First-principles data

CsRbAg2Te2 (P-3m1) was studied in r²SCAN, where its theoretical band gap equals 0.92 eV.
Within LC-ωPBE, Ga2BP3 (Cmc21) (+0.75% [010] uniaxial strain) is found to have a theoretical smallest valence-to-conduction band gap at the same k-point of 6.777 eV.
Within SevenNet-0 (machine-learned potential), Sr3PbSe4 (P4/mmm) is found to have a bulk modulus B of 41 GPa.
NiAs-type MgTe (P63/mmc) (+1.5% biaxial strain in the (11-20) plane) was studied in MACE-MPA-0 (machine-learned potential), where its atomic volume equals 27.1 Å^3/atom. When unstrained MgTe (P63mc) is measured, the volume is 33.00 Å³/atom (diffraction).
InScTe (P4/nmm) was studied in HSE, where its atomic volume equals 30.9 Å^3/atom.
Within HISS, Ti2TaNbCu8 (C2/m) (+2% equibiaxial strain in (010)) is found to have an average DOS within approximately ±0.4 eV of the Fermi level of 0.298 states/eV per atom, a total energy per atom referenced to zero strain of 11.16 meV per atom and an average in-plane stress (σ_xx + σ_yy)/2 (tensile > 0) of 6.429 GPa.
Within r²SCAN, Li2TiN2 (P-3m1) (+2.4% [1-100] uniaxial strain) is found to have an average Poisson strain of -0.502 %.
Within r2SCAN+D3(BJ)+SOC, Y2Sc3In2N7 (R3m) (remark: doubtful: it includes the strain energy of another functional's geometry) is found to have a formation energy of -1.52 eV per atom.
Within r²SCAN, CoAuIn (Imma) is found to have an average DOS within approximately ±0.2 eV of the Fermi level of 0.801 states/eV per atom, a Hill shear modulus of 55.14 GPa, a Young's modulus (Voigt–Reuss–Hill average) of 143.9 GPa, a VRH Poisson's ratio of 0.305, a polycrystalline longitudinal sound velocity of 4.163 km s⁻¹ and a transverse wave speed c_T in a polycrystalline solid of 2.204 km s⁻¹.
Within r2SCAN-L, Cu2Ge (Fm-3m) is found to have an average DOS within approximately ±0.2 eV of the Fermi level of 0.392 states/eV per atom and a mean carrier speed at the Fermi energy of 10.12 10⁵ m/s.
Within SOGGA, CsSrH2F (P4/mmm) is found to have a bulk modulus B of 27 GPa.
MgCd2STe2 (P3m1) was studied in PET-MAD-S 1.6 (machine-learned potential) (remark: without LO-TO splitting), where its highest optical phonon frequency at Γ equals 279 1/cm.
B2 NiMn (Pm-3m) (+1.5% [001] uniaxial strain) was studied in DFT-LDA, where its average DOS within approximately ±0.2 eV of the Fermi level equals 0.844 states/eV per atom, its mean carrier speed at the Fermi energy equals 3.143 10⁵ m/s, its spin polarization near the Fermi level equals -58.87 % and its largest on-site spin moment equals 3.353 μ_B.
Within r²SCAN, Pd4S (P-421c) (under uniaxial strain of +2% in the [110] direction, other dimensions fixed) is found to have a lowest q = 0 optical phonon frequency ν_opt (minus sign if imaginary) of 46.91 1/cm.
AlB2N2P (I-4m2) was studied in GGA-PBEsol, where its formation energy equals -0.68 eV per atom.
Within GGA-PBEsol, Sc2ZrTiAu8 (I4/mmm) is found to have a magnetic moment of 0.04 Bohr magnetons per atom.
SrLu2S2H4 (I4/mmm) (+0.5% [100] uniaxial strain) was studied in CHGNet 0.3.0 (machine-learned potential), where its atomic volume equals 14.6 Å^3/atom.
Within PET-OMAD-S (machine-learned potential), Ti5Ir (P4/mmm) is found to have a lowest q = 0 optical phonon frequency ν_opt (minus sign if imaginary) of 100.2 1/cm.
Within GGA-PBEsol, ZrTaAlC (P-3m1) is found to have a lowest q = 0 optical phonon frequency ν_opt (minus sign if imaginary) of 68.39 1/cm, a ρ_ph(300 K) in the ab plane of 25.97 μΩ-cm, a phonon-limited resistivity along the c axis at 300 K of 44.29 μΩ-cm, a λ of 0.396 and an electronic mean free path at T = 300 K of 8.583 nm.
Within HSE, ordered In0.25Al0.75Sb (P-43m) (at 2 GPa) is found to have a theoretical band gap of 1.50 eV.
Within HISS, AuGeSb (P213) is found to have an atomic volume of 21.7 Å^3/atom.
Within r²SCAN, TaNb2Sb3 (Imm2) is found to have a volumetric mass density of 9.548 g/cm3, a ⟨d_NN⟩ of 2.793 Å, a lattice parameter along the a axis of 3.724 Å, a lattice constant b of 3.724 Å, a c of 36.72 Å and a ⟨d⟩ from the Sb site to its 6 NNs of 2.804 Å.
La3TaO7 (Cmcm) (on the lattice of Y3TaO7) was studied in GGA-PBEsol, where its lowest q = 0 optical phonon frequency ν_opt (minus sign if imaginary) equals 58.38 1/cm, its relative permittivity ε_r (electronic contribution, averaged over directions) equals 5.032 and its directionally averaged long-wavelength refractive index equals 2.243.
Within SevenNet-0 (machine-learned potential), BaCuZnSn (R3m) (using the BaCuZnAl cell parameters) (remark: without LO-TO splitting) is found to have a highest optical phonon frequency at Γ of 191 1/cm.
Ag5Sn (C2) (-1% equibiaxial strain in (100)) was studied in HSE, where its theoretical band gap equals 0.00 eV.
Within GGA-PBEsol, Na2SnTeO6 (R3) (under uniaxial strain of +2% in the [0001] direction, other dimensions fixed) is found to have a theoretical smallest valence-to-conduction band gap at the same k-point of 2.672 eV.
Within HSE12s, Ir3Ru (Pm-3m) is found to have a theoretical band gap of 0.00 eV.
Within GGA-PBEsol, Ca2ScS3 (P-3m1) (using the Ca2YS3 cell parameters) is found to have a ⟨d_NN⟩ of 2.750 Å and a ⟨d⟩ from the Sc site to its 6 NNs of 2.684 Å.
Within rev-vdW-DF2, Cd6S5Se (R3m) is found to have an electron effective mass m* of 0.09 m_0.
ordered Sn0.875Ge0.125 (Cm) was studied in r²SCAN, where its lowest q = 0 optical phonon frequency ν_opt (minus sign if imaginary) equals 31.31 1/cm.
MgMnTeO6 (P312) was studied in SevenNet-l3i5 (machine-learned potential) (remark: not the ground state), where its lowest q = 0 optical phonon frequency ν_opt (minus sign if imaginary) equals 162.3 1/cm.
Within DFT-LDA, CsMg4PAs2 (P4/mmm) (+2% equibiaxial strain in (100)) is found to have a total energy per atom referenced to zero strain of 4.451 meV per atom and an average in-plane stress (σ_xx + σ_yy)/2 (tensile > 0) of 1.411 GPa.